Computed values

compound	space group	case	functional	remark	result	experiment
Ge3SnSe2Te2	P4mm	-	r2SCAN	-	atomic volume 26.5 Å³/atom	-
In2CdTe2	P2_1/m	-	HSE06	-	computed band-gap energy 0.00 eV	-
RuCu3Al4	P4/mmm	-	MACE-MPA-0 (machine-learned potential)	without LO-TO splitting	top zone-centre optical mode 327 cm^-1	-
C18H8N4O2	C2/m	-	DSH	-	computed band-gap energy 3.70 eV	-
CaIrGa6	P4/mmm	-	PBEsol	-	DOS near EF (about ±0.2 eV) 0.340 states/eV per atom	-
CsRbV2F8	P4/nmm	-	r2SCAN	-	computed k-mesh bandgap (can be wider than the actual bandgap, values under 0.1 eV given as 0) 0.97 eV	-
RbK2Cu3P2	R-3m	+0.75% uniaxial strain along [11-20]	PBE0	-	atomic volume 24.4 Å³/atom	-
Cs2CdPH	P21/m	-	PET-OMat-S (machine-learned potential)	-	heat of formation -0.27 eV atom⁻¹	-
Ta2PdSi2	P4/mbm	-	revTPSS	-	DOS near EF (about ±0.2 eV) 0.496 states/eV per atom	-
HgZn3STe3	R3m	+1.5% biaxial strain in the (0001) plane	r2SCAN	-	computed Eg^dir 0.187 eV	-
FeRh2S4	P-1	+2% uniaxial strain along [001]	PET-OMat-S (machine-learned potential)	-	atomic volume 16.4 Å³/atom	-
AuGe4	Ccce	-1.2% biaxial strain in the (010) plane	mBEEF	-	atomic volume 18.7 Å³/atom	-
MgLa2Zn3	P4/mmm	-	SevenNet-0 (machine-learned potential)	-	elastic stiffness coefficient c44 14.64 GPa; isotropic Poisson ratio (VRH) 0.355; polycrystalline longitudinal sound velocity 3.139 km/s; isotropic aggregate VS 1.486 km/s; θD^el 173.5 K	-
Al7PBi2Sb4	R3m	-	AK13	-	me* 0.24 m_e	-
GePTe3	R-3	-	MACE-MPA-0+D3(BJ) (machine-learned potential)	-	bulk modulus 31 GPa	-
Cs2ZnSi	Cmcm	-3% biaxial strain in the (001) plane, other dimensions held	PBEsol	-	me* 0.53 m_e	-
Na2Sn3GeTe6	C2/m	-	r2SCAN	-	mean distance d_avg of the 6 nearest atoms from the Na site 3.158 Å	-
Sr2PbS3	Immm	-	HSE06	-	atomic volume 27.2 Å³/atom	-
HfZrNb2O8	Cm	-	r2SCAN+rVV10	-	DOS near EF (about ±0.4 eV) 0.130 states/eV per atom	-
CoNiCuAl	P4mm	on the lattice of RuNiCuAl	rev-vdW-DF2	-	net magnetic moment μ 0.46 Bohr magnetons per atom	-
H6InGaN2F6	Cm	-2% biaxial strain in the (001) plane	mBJ	doubtful	harmonic mean of the directional hole effective masses 4.677 m_e	-
Ba3La6CoCu2	P-31m	P-31m order with 33% unlike pairs	HSEsol	-	DOS near EF (about ±0.4 eV) 1.265 states/eV per atom	-
GaAl4N5	I-4	+3% uniaxial strain along [110], other dimensions held	HSE06	-	computed band-gap energy 4.43 eV	-
KCO2H	Cmcm	+2% biaxial strain in the (100) plane	PET-OMat-S (machine-learned potential)	-	strain energy Es 1.204 meV/atom; mean biaxial stress (tension positive) 0.633 GPa	-
RuCo3Ni3	R3m	+0.75% biaxial strain in the (0001) plane	r2SCAN	-	net magnetic moment μ 1.22 Bohr magnetons per atom	-
C4H3Cl2NS	P2_1/c	at 3 GPa	LDA	-	computed Eg^dir 2.691 eV	-
Ba2Mg2Sb3	C2/m	+1% uniaxial strain along [001], other dimensions held	PBEsol	doubtful: the gap is so narrow that the bands may be inverted	me* 0.39 m_e	-
A15 V3Ge	-	+2.25% shear strain between [001] and [110]	HSE06	-	computed band-gap energy 0.00 eV	unstrained V3Ge (Pm-3n): band gap = 0 eV (a metal, no gap)
ferroelectric orthorhombic ZrO2	-	-	mBJ	-	me* 1.42 m_e	-
Ir2Ni	P-3m1	+1.5% biaxial strain in the (11-20) plane	N12	-	computed band-gap energy 0.00 eV	-
Ca2Au2AsSb	P3m1	+3% biaxial strain in the (0001) plane	SCAN	-	DOS near EF (about ±0.2 eV) 0.081 states/eV per atom	-
PtWTe4	R-3m	-	r2SCAN+rVV10	-	heat of formation -0.08 eV atom⁻¹	-